We ran r2SCAN+U on monoclinic Li2FeF4 (#12) and found that its energy of formation is -2.80 eV/atom.
We ran r2SCAN+rVV10 on Rb2CrCl5 (I4mm) and found that its energy of formation is -1.93 eV/atom.
We ran r²SCAN on orthorhombic AlCrF6 (#74) and found that its energy of formation is -3.46 eV/atom.
We ran r²SCAN on hexagonal Ta2Nb3As2P3 (#194) and found that its energy of formation is -0.92 eV/atom.
When rhombohedral PdTcBr6 (#146) is calculated with r2SCAN+rVV10, the energy of formation is -0.51 eV/atom.
We ran PBE on cubic chromium sulfide chloride (#216) and found that its energy of formation is -0.90 eV/atom.
We ran r²SCAN on La6Al2As7 (R-3) and found that its energy of formation is -1.52 eV/atom.
When cubic LiMgAuSn (#216) is calculated with PBE, the energy of formation is -0.38 eV/atom.
We ran r2SCAN+rVV10 on orthorhombic KSb2Cl7 (#46) and found that its energy of formation is -1.32 eV/atom.
We ran r2SCAN+U on orthorhombic LiNiMnO4 (#74) and found that its energy of formation is -1.54 eV/atom.
When rhombohedral K2AgCuF6 (#146) is calculated with r²SCAN, the energy of formation is -2.17 eV/atom.
We ran r2SCAN+rVV10 on orthorhombic dibarium silicide (#62) and found that its energy of formation is -0.47 eV/atom. As measured, it has a formation enthalpy of -0.371 eV/atom (powder, Knudsen effusion vapour pressures).
We ran r²SCAN on monoclinic Hf2(CN2)N2 (#14) (spin-unpolarized) and found that its energy of formation is -1.20 eV/atom.
We ran PBE0 on rhombohedral RbTl4F5 (#146) and found that its energy of formation is -1.89 eV/atom.
We ran r²SCAN on NiVS2 (P-3m1) (no spin) and found that its energy of formation is -0.72 eV/atom.
We ran r²SCAN on NbMn2Si2 (I4/mmm) and found that its energy of formation is -0.37 eV/atom.
When CsCl-type MgPd (#221) is calculated with r²SCAN, the energy of formation is -0.72 eV/atom.
When cubic CaAuBi is calculated with PBE, the energy of formation is -0.74 eV/atom.
When tetragonal CsInCl2F2 (#123) is calculated with HSE06, the energy of formation is -2.20 eV/atom.
We ran PBE on orthorhombic LuBe2F7 (#65) and found that its energy of formation is -3.54 eV/atom.
We ran r²SCAN on monoclinic TcRhGeAs (#11) and found that its energy of formation is -0.36 eV/atom.
We ran r²SCAN on monoclinic Cs4Au3F13 (#12) and found that its energy of formation is -2.03 eV/atom.
We ran r2SCAN+rVV10 on tetragonal Cu3BrCl2 (#119) and found that its energy of formation is -0.48 eV/atom.
When Nb7Sn (Im-3m) is calculated with PBE, the energy of formation is -0.07 eV/atom.